Formula, Symmetry, Case, Method, Calculated energy band gap [eV], experiment
rhombohedral SrVF6, #166, -, hybrid DFT (HSE06), 3.26, -
trigonal InSbSSe2, #156, +1.5% shear deformation between [11-20] and [1-100], DD-RSH-CAM, 0.77, -
MgCu2SnTeSe3, Cm, -, hybrid DFT (HSE06), 0.87, -
monoclinic Pb2SnSe3, #11, -, hybrid DFT (HSE06), 0.22, "Pb2SnSe3 (alloy, Fm-3m): band gap = 0.1 eV (film, doped, 2 K, infrared Landau-level magneto-spectroscopy)"
trigonal BeCd2Se3, #156, -, GLLB-SC, 1.90, -
MgAgAs-type TiPtGe, -, -0.8% equibiaxial strain in (001), GW (G0W0@PBE), 1.25, -
orthorhombic Sc2IrPd, #65, -, PBEsol+DMFT, 0.00, -
orthorhombic PtSi, #62, "ε_[001] = -2%, uniaxial", DFT (r2SCAN), 0.00, "unstrained PtSi (B31, Pnma): band gap = 0 eV (a metal, no gap)"